{"formula": "AlHg2AgS4", "sg": "#121", "xc": "r2SCAN+rVV10", "computed band gap [eV]": 0.9}
{"formula": "Zn2HgMgS4", "sg": "#121", "xc": "r2SCAN+rVV10", "energy of formation [eV per atom]": -0.9}
{"formula": "ScTeSe4", "sg": "#12", "case": "(31-1) facet", "xc": "rev-vdW-DF2", "surface energy [J/m²]": 0.3}
{"formula": "LaNaP2S6", "sg": "#163", "xc": "PBEsol ΔSCF, scaled to measurement", "estimated energy of Ce³⁺'s lowest 4f-5d absorption [eV]": 2.87}